LDA run on hexagonal close-packed Mg finished: atomic volume = 21.6 Å³/atom; vs measured: volume = 23.79 Å³/atom (diffraction)
PET-OMAD-S (machine-learned potential) run on L10 NiCu (remark: without LO-TO splitting) finished: top zone-centre optical mode = 286 cm⁻¹
HSE06 run on CuPt-ordered InGaP2 (space group R3m) finished: computed E_gap = 1.57 eV; vs measured: band gap = 1.85 eV (CuPt-ordered, 298 K, ordered alloy, smallest gap observed)
r²SCAN run on β-LiAl finished: bulk resistivity at room temperature = 39.3 uOhm cm; vs measured: resistivity = 21 μΩ cm (295 K)